monoclinic dithallium tritelluride (C2/c) by HSE06 => computed smallest valence-to-conduction band separation at the same k-point 1.10 eV, computed electronic band gap E<sub>g</sub> with SOC included 0.67 eV [expt.: band gap = 0.7 eV (single crystal, conductivity and Hall effect)]
tetragonal AcAgOSe (P4/nmm) by HSE06 => computed smallest valence-to-conduction band separation at the same k-point 1.93 eV, computed electronic band gap E<sub>g</sub> with SOC included 1.78 eV, volumetric mass density 8.35 g/cm^3, decomposition energy (negative if stable) -67 meV per atom
cubic perovskite barium titanium oxide by HSE06 => computed smallest valence-to-conduction band separation at the same k-point 3.33 eV, volumetric mass density 6.16 g/cm^3, decomposition energy (negative if stable) 12 meV per atom [expt.: band gap = 3.41 eV (thermal gap from high-temperature equilibrium conductivity (above 600 C), conductivity minimum vs PO2), density = 6.02 g/cm³ (cubic)]
monoclinic Cu<sub>2</sub>CdGeTe<sub>3</sub>Se (Cm) by HSE06 => computed smallest valence-to-conduction band separation at the same k-point 0.71 eV
trigonal Mg<sub>2</sub>ZnAs<sub>2</sub> (P3m1) by r2SCAN+rVV10 => computed smallest valence-to-conduction band separation at the same k-point 1.21 eV
La3BiO7 (Cmcm) by HSE06 => computed smallest valence-to-conduction band separation at the same k-point 3.02 eV
monoclinic BiGaO<sub>4</sub> (P2/c) by HSE06 => computed smallest valence-to-conduction band separation at the same k-point 1.18 eV, computed electronic band gap E<sub>g</sub> with SOC included 1.16 eV
BaCu2GeS4 (P3121) by HSE06 => computed smallest valence-to-conduction band separation at the same k-point 2.45 eV, computed electronic band gap E<sub>g</sub> with SOC included 2.41 eV [expt.: band gap = 2.47 eV (powder)]
monoclinic Sr<sub>2</sub>VN<sub>3</sub> (C2/c) by HSE06 => computed smallest valence-to-conduction band separation at the same k-point 2.53 eV, computed electronic band gap E<sub>g</sub> with SOC included 2.53 eV
tetragonal Sr<sub>5</sub>Ag<sub>2</sub>O<sub>8</sub> (I4/mmm) by HSE06 => computed smallest valence-to-conduction band separation at the same k-point 2.34 eV
orthorhombic SrAg<sub>2</sub>GeS<sub>4</sub> (I222) by HSE06 => computed smallest valence-to-conduction band separation at the same k-point 1.80 eV, computed electronic band gap E<sub>g</sub> with SOC included 1.40 eV, volumetric mass density 4.58 g/cm^3, decomposition energy (negative if stable) -19 meV per atom [expt.: SrAg2GeS4 (tetragonal): band gap = 1.73 eV; SrAg2GeS4 (tetragonal, I-42m): density = 4.688 g/cm³ (calculated from X-ray cell)]
AsSe₂Tl (P2₁/c) by HSE06 => computed smallest valence-to-conduction band separation at the same k-point 1.62 eV, computed electronic band gap E<sub>g</sub> with SOC included 1.56 eV
trigonal Pb<sub>2</sub>Bi<sub>2</sub>Se<sub>5</sub> (P-3m1) by HSE06 => computed smallest valence-to-conduction band separation at the same k-point 0.92 eV
GeSb4Se7 (P-3m1) by HSE06 => computed smallest valence-to-conduction band separation at the same k-point 0.44 eV, computed electronic band gap E<sub>g</sub> with SOC included 0.33 eV
β-zinc pyrovanadate (C2/m) by HSE06 => computed smallest valence-to-conduction band separation at the same k-point 4.26 eV, volumetric mass density 4.13 g/cm^3, decomposition energy (negative if stable) 34 meV per atom
monoclinic BiCuO<sub>2</sub> (P2<sub>1</sub>/m) by HSE06 => computed smallest valence-to-conduction band separation at the same k-point 2.18 eV, computed electronic band gap E<sub>g</sub> with SOC included 1.72 eV
trigonal ordered ZnTe<sub>0.8</sub>Se<sub>0.2</sub> (P3m1) by HSE06 => computed smallest valence-to-conduction band separation at the same k-point 1.51 eV, computed electronic band gap E<sub>g</sub> with SOC included 1.20 eV
cubic ruthenium ditelluride by HSE06 => computed smallest valence-to-conduction band separation at the same k-point 0.99 eV
monoclinic InNb<sub>3</sub>O<sub>9</sub> (Cc) by HSE06 => computed smallest valence-to-conduction band separation at the same k-point 3.80 eV
orthorhombic TlAgS (Pnma) by HSE06 => computed smallest valence-to-conduction band separation at the same k-point 1.43 eV
tetragonal ordered CuIn<sub>0.5</sub>Al<sub>0.5</sub>Te<sub>2</sub> (I-4) by HSE06 => computed smallest valence-to-conduction band separation at the same k-point 1.55 eV
monoclinic KAlTe<sub>2</sub> (C2/c) by HSE06 => computed smallest valence-to-conduction band separation at the same k-point 2.85 eV, computed electronic band gap E<sub>g</sub> with SOC included 2.77 eV
Ba2ZnO3 (C2/c) by HSE06 => computed smallest valence-to-conduction band separation at the same k-point 4.42 eV
Dy2Zr2O7 (Fd-3m) by HSE06 (remark: 4f levels left out) => computed smallest valence-to-conduction band separation at the same k-point 4.38 eV